First-principles data

| Crystal | Space group | Case | Theory | Remark | Result | observed |
|---|---|---|---|---|---|---|
| Ti₂AlO₅ | C2/m | - | hybrid DFT (HSE06) | - | density 3.89 g/cm³; energy above competing phases 41 meV/atom | - |
| Cu₂LiAsS₄ | I4̄2m | temperature: 300 | hybrid DFT (HSE06) | - | lattice thermal conductivity in its best direction at 300 K by the Boltzmann equation in HSE06 5.22 W/(m K); mean lattice thermal conductivity with one isotope of each element at 300 K by the Boltzmann equation in HSE06 4.55 W/(m K); share of the heat-carrying phonons' scattering that is by four-phonon collisions at 300 K by the Boltzmann equation in HSE06 16.1 %; free path beyond which half of the heat is carried at 300 K by the Boltzmann equation in HSE06 108.3 nm; lattice thermal conductivity along a at 300 K by the Boltzmann equation in HSE06 4.19 W/(m K); lattice thermal conductivity along b at 300 K by the Boltzmann equation in HSE06 4.19 W/(m K) | - |
| Rb2TeF7 | C2/c | (001) surface | DFT (r2SCAN) | perhaps lowered by a distortion | surface energy 0.2 J/m2 | - |
| CaAcPt4 | F-43m | - | DFT (r2SCAN) | - | net moment 0.0 μB/atom | - |
| Pd₁₃Te₂ | P1̄ | - | DFT (r2SCAN) | - | energy of formation -0.1 eV/atom | - |
| Ti₂HfC₃ | P3̄m1 | - | DFT (r2SCAN) | - | volume 11 Å³/atom | - |
| SrTlI₃ | Cmcm | - | rev-vdW-DF2 | - | net moment 0.0 μB/atom | - |
| sulvanite-type copper tantalum selenide | - | (100)-oriented surface | DFT (r2SCAN) | may be polar | surface energy 0.6 J/m2 | - |
| LiSr2ReN4 | P21/m | (10-1) surface | r2SCAN+rVV10 | - | ionization energy 3.0 eV | - |
| NiMn₃Zr₂ | R3̄m | - | DFT (r2SCAN) | - | volume 16 Å³/atom | - |
| Sr₂RaO₃ | P3̄m1 | - | DFT (r2SCAN) | - | density 6.50 g/cm³; energy above competing phases 43 meV/atom; cohesive energy 5.05 eV/atom | - |
| Ag2InGaS4 | I-4 | - | r2SCANh | - | static permittivity 9 | - |
| TlAlSiO4 | Pnma | - | DFT (r2SCAN) | - | volume 15 Å³/atom | TlAlSiO4 (P21/c): volume 15.04 Å³/atom (diffraction) |
| Ir₃Re | P6₃/mmc | (0001)-oriented surface | DFT (r2SCAN) | - | work function 5.5 eV | - |
| Ba2TaN3 | C2/c | - | DFT (r2SCAN) | - | volume 20 Å³/atom | - |
| Sc5ZrCo4 | P4/mmm | - | DFT (r2SCAN) | - | density 5.33 g/cm³; energy above competing phases 35 meV/atom; cohesive energy 4.70 eV/atom; states at Fermi level 0.49 per eV per atom | - |
| TaTmB₄ | P6/mmm | (101̄3)-oriented surface | DFT (r2SCAN) | - | work function 3.8 eV | - |
| RaAl4O7 | Pnma | - | DFT (r2SCAN) | - | volume 14 Å³/atom | - |
| bismuth trisulfide | Pnma | - | a photodiode's simulation (drift-diffusion, with HSE06's gap and carriers and r2SCAN's spectrum) | - | bandwidth-efficiency product 0.00 GHz; quantum efficiency at 980 nm 0.00 % | - |
| Chevrel-phase Mo₆NaSe₈ | - | - | DFT (r2SCAN) | - | density 6.36 g/cm³; energy above competing phases 20 meV/atom; cohesive energy 4.38 eV/atom; states at Fermi level 0.58 per eV per atom | - |
| Al2S3 | Cc | no spin | HSEsol | - | energy of formation -1.2 eV/atom | Al2S3 (P61): formation enthalpy -172.9 kcal/mol (298 K, combustion microbomb calorimetry) |
| Hg₂MgSe₃ | Imm2 | - | r2SCAN+rVV10, harmonic | - | lowest optical phonon at Γ (negative if imaginary) by r2SCAN 20 cm⁻¹; highest phonon at Γ without the LO shift by r2SCAN 289 cm⁻¹; lowest phonon among the waves that double the cell (negative if imaginary) by r2SCAN 16 cm⁻¹; top of the phonon spectrum by r2SCAN 301 cm⁻¹ | - |
| B4 magnesium selenide | - | - | derived from AMSET without the carriers' screening of phonons (r2SCAN's bands fitted to HSE06's, with spin-orbit coupling), and from the phonons' Boltzmann equation (r2SCAN+rVV10) | - | peak figure of merit with electrons at 600 K for the lattice scaled from 300 K 0.0179 | - |
| Bi₃Pd₂Sr₃ | Cmcm | - | Meep, on r2SCAN+rVV10 | - | wire-grid extinction ratio at 248 nm 24.0 dB; wire-grid transmittance at 248 nm 44 % | - |
| CsHoCdTe3 | Cmcm | (010) surface | r2SCAN+rVV10 | 4f levels left out | ionization energy 2.8 eV | - |
| CaCu2Si2 | I4/mmm | - | DFT (PBEsol) | - | density 4.71 g/cm³; energy above competing phases -49 meV/atom; states at Fermi level 0.30 per eV per atom | - |
| hedenbergite (FeCaSi₂O₆) | - | (110)-oriented surface | DFT (r2SCAN) | - | ionization energy 3.8 eV | - |
| Rb2HfO3 | Cmcm | gap: HSE06, wavelength: 589, thickness: 500 | r2SCAN with independent particles and HSE06's gap, at 589 nm | - | refractive index at 589 nm, if that lies below the direct gap 1.772; birefringence at 589 nm, if that lies below the direct gap 0.046 | - |
| YAu2 | I4/mmm | - | DFT (r2SCAN) | - | theoretical band gap 0.0 eV | - |
| Bi₂BaO₄ | C2/m | - | DFT (r2SCAN) | - | bulk modulus 19 GPa | - |
| RbZn4P3 | P4/mmm | - | r2SCAN for the defects, against the other code's G0W0 band edges | - | p-type doping limit above G0W0's valence-band top -0.06 eV; n-type doping limit below G0W0's conduction-band bottom -0.38 eV | - |
| Zr₂BS | R3̄m | - | DFT (r2SCAN) | - | density 5.68 g/cm³; energy above competing phases 23 meV/atom; cohesive energy 6.49 eV/atom; states at Fermi level 0.31 per eV per atom | - |